Simulation summary

Task: estimate the LAK result for a neutral P vacancy (site 4 of 5) in a sheet of AsP5 (30-atom cell) (remark: doubtful).
Answer: electron affinity χ 4.63 eV

Q: What does r2SCAN give for a (11-20) slab of Hf2CBi [P6_3/mmc] (8.5 Å slab) (remark: doubtful)?
A: The electronic density of states near the Fermi level (within about 0.2 eV) is 0.430 states/eV per atom.

Q: What does SevenNet-l3i5 (machine-learned potential) give for a (110) slab of Ti4HfC2N3 [I4mm] (8.6 Å slab)?
A: The specific surface energy is 1.55 J m⁻².

Q: What does optB88-vdW give for Se substituting for Sb (next to 3 Ca, 1 Hf and 2 Zr) in Ca2HfZrSb4 [P2/m] (1 in 16)?
A: The electronic density of states near the Fermi level (within about 0.4 eV) is 0.284 states/eV per atom.

Task: estimate the PBEsol result for Bi substituting for Si in SrCu2SiS4 [I-42m] (1 in 4).
Answer: energy of substitution 3.11 eV

Task: estimate the TASK result for In_As⁰ (site 1 of 4) in Ga6InAs7 [I-4m2] (periodic cell with 28 atoms) (remark: doubtful: the moment doesn't fit the electron count, so bands are partly filled on this k-mesh).
Answer: total spin moment per cell 0.715 Bohr magnetons and max. atomic spin moment m_s 0.074 Bohr magnetons

Q: What does HSE06 give for a (110) slab of Au2Nb3 [I4/mmm] (7.2 Å slab)?
A: The computed VBM–CBM gap is 0.00 eV.

Q: What does HISS give for MoNb4 [I4/m]?
A: The computed VBM–CBM gap is 0.00 eV.

Q: What does SCAN+rVV10 give for ordered SnSe0.25S0.25Te0.5 [Pm]?
A: The atomic volume is 29.4 Å3/atom.

Q: What does PBEsol give for a (001) slab of PtEuGe [P2_13] (9.7 Å slab)?
A: The shortest interatomic distance is 2.381 Å.

Task: estimate the vdW-DF-C09 result for a (100) slab of NiCu2AsS4 [I-42m] (13.0 Å slab).
Answer: electronic density of states near the Fermi level (within about 0.2 eV) 0.510 states/eV per atom

Q: What does r2SCAN give for Cu4Y3Si4 [Immm]?
A: The electronic density of states near the Fermi level (within about 0.4 eV) is 0.221 states/eV per atom.

Task: estimate the SevenNet-0 (machine-learned potential) result for Al4Fe5Si [P4/mmm].
Answer: C44 80.44 GPa, ν_H 0.336, v_L (polycrystal) 6.746 km/s, aggregate shear-wave velocity V_S 3.355 km/s and Debye temperature derived from elastic moduli 495.4 K

Q: What does PBEsol give for a (110) film of Ti3W2Zn (about 9 Å thick, with Zr for the outermost Ti)?
A: The electronic density of states near the Fermi level (within about 0.2 eV) is 1.062 states/eV per atom.

Task: estimate the r²SCAN+rVV10 result for Se_Sb in Al5GaAs5Sb [P3m1] (site fraction 1/4) (remark: doubtful).
Answer: energy of substitution -0.64 eV

Q: What does TASK give for a (010) slab of LuO2 [C2/m] (7.1 Å slab)?
A: The ionization potential is 4.01 eV.

Q: What does PBEsol give for Ge_i⁰ in ordered Sn0.75Ge0.25O2 [Cm] (periodic cell with 36 atoms) (remark: doubtful: a label or description may not fit the structure that was computed)?
A: The total spin moment per cell is 0.234 Bohr magnetons and the max. atomic spin moment m_s is 0.040 Bohr magnetons.

Task: estimate the PBEsol result for a neutral Te vacancy in a sheet of ZrTeS4 (36-atom cell, from the pure elements).
Answer: defect formation enthalpy ΔH_f 3.58 eV

Task: estimate the PBEsol result for ZrS [I41md].
Answer: atomic volume 17.2 Å3/atom
As measured, ZrS (P4/nmm) has a volume of 19.88 Å³/atom (diffraction).

Task: estimate the HSE06 result for ordered Sr0.5Ca0.5SiN [P2_1/m] (remark: doubtful: it includes the strain energy of another functional's geometry).
Answer: enthalpy of formation -0.72 eV per atom

Task: estimate the EAM (force field) result for TiPtCu2 [P21/m].
Answer: G_H 33.57 GPa, Young's modulus (Voigt–Reuss–Hill average) 93.22 GPa, ν_H 0.389, v_L (polycrystal) 4.034 km/s, aggregate shear-wave velocity V_S 1.722 km/s and Debye temperature derived from elastic moduli 242.9 K

Task: estimate the SCAN+rVV10 result for Au_Cu in CuNiMg2 [Fm-3m] (site fraction 1/8).
Answer: electronic density of states near the Fermi level (within about 0.4 eV) 0.435 states/eV per atom

Task: estimate the r²SCAN+D3(BJ) result for Cl_S (site 1 of 2) in zirconium disulfide [P6_3mc] (site fraction 1/16).
Answer: energy of substitution -0.19 eV

Q: What does r²SCAN+D3(BJ) give for Zn3CuHf4 [P4/mmm]?
A: The electronic density of states near the Fermi level (within about 0.2 eV) is 0.744 states/eV per atom.

Task: estimate the r2SCAN result for HfWC [P31m].
Answer: electronic density of states near the Fermi level (within about 0.4 eV) 0.429 states/eV per atom

Q: What does WC give for a (100) slab of ordered Mg0.5Hg0.25Zn0.25S [I-42m] (14.2 Å slab)?
A: The ionization potential is 5.36 eV.

Q: What does HISS give for SnGeTe2 [Cmcm]?
A: The electronic density of states near the Fermi level (within about 0.4 eV) is 0.151 states/eV per atom.

Q: What does PBEsol give for the (001) surface of Ca4IrPt [C2/c] (10.5 Å film)?
A: The electronic density of states near the Fermi level (within about 0.2 eV) is 0.555 states/eV per atom.

Q: What does MACE-MPA-0 (machine-learned potential) give for Sn substituting for Nb (next to 7 Mo and 1 Nb) in Nb9Mo7 [Pm-3m] (1 in 18)?
A: The energy of substitution is 0.63 eV.

Q: What does HSE06 give for RhLiKF6 [P312]?
A: The max. atomic spin moment m_s is 0.571 Bohr magnetons.

Q: What does SevenNet-l3i5 (machine-learned potential) give for the (11-20) surface of Ta4ZnGaC2 [P-6m2] (4.6 Å film)?
A: The specific surface energy is 2.22 J m⁻².

Q: What does PBEsol give for a neutral Cu vacancy (next to 8 Al and 2 Ir) in RuIrCu2Al8 [P422] (48-atom cell, from the pure elements)?
A: The defect formation enthalpy ΔH_f is 1.19 eV.